Computed values

[SevenNet-0 (machine-learned potential)] MnNaH3 (No. 221), (111)-plane biaxial strain: -1.5% (remark: not the ground state): atomic volume = 8.9 Å3/atom
[PBEsol] cesium lead bromide (No. 38): atomic volume = 39.2 Å3/atom; vs expt.: CsPbBr3 (Pnma): volume = 39.83 Å³/atom (diffraction)